DFT results

Within r2SCAN+rVV10, CsGeTe₂ [P2₁/c] is found to have a mean atomic volume of 42.0 A^3/atom.
Ca₂AgSc₂Ge₂O₈(AsO₄) [I4₁/acd] was studied in r2SCAN meta-GGA, where its mean atomic volume equals 12.4 A^3/atom.
Ta6C3N [R-3] was studied in r2SCAN meta-GGA, where its mean atomic volume equals 12.7 A^3/atom.
Hf₆Co₂O [C2/m] was studied in r2SCAN meta-GGA, where its mean atomic volume equals 17.2 A^3/atom.
Within r2SCAN meta-GGA, BaSnGe [P212121] is found to have a mean atomic volume of 34.0 A^3/atom.
RbNaHgSnTe₄ [I4̄] was studied in r2SCAN meta-GGA, where its mean atomic volume equals 38.9 A^3/atom.
Within r2SCAN meta-GGA, TlScSe₂ [P6₃/mmc] is found to have a mean atomic volume of 26.1 A^3/atom.
LiMgBS₃ [Cc] was studied in HSEsol, where its mean atomic volume equals 18.9 A^3/atom.
CoTaO₄ [P2₁/c] was studied in r2SCAN+rVV10, where its mean atomic volume equals 10.2 A^3/atom.
Within optB88-vdW, Bi₂GeTe₄ [R3̄m] is found to have a mean atomic volume of 33.3 A^3/atom. Experiment gives it a volume of 29.61 Å³/atom (diffraction).
Within r2SCAN meta-GGA, GaAlP₂ [Cm] is found to have a mean atomic volume of 21.4 A^3/atom.
Within r2SCAN meta-GGA, palladium(II) chloride [P2₁/c] is found to have a mean atomic volume of 23.3 A^3/atom. In the lab, PdCl2 (Pnnm) shows a volume of 23.33 Å³/atom (diffraction).
Within r2SCAN+U, Sr2MgWO6 [I4/m] is found to have a mean atomic volume of 12.4 A^3/atom.
Within GGA-PBEsol, BaAg3AlSi [P-6m2] is found to have a mean atomic volume of 20.7 A^3/atom.
Within r2SCAN meta-GGA, CuZnS₂ [P3m1] is found to have a mean atomic volume of 18.4 A^3/atom.
SmRhSe₃ [Pnma] was studied in r2SCAN meta-GGA, where its mean atomic volume equals 21.3 A^3/atom.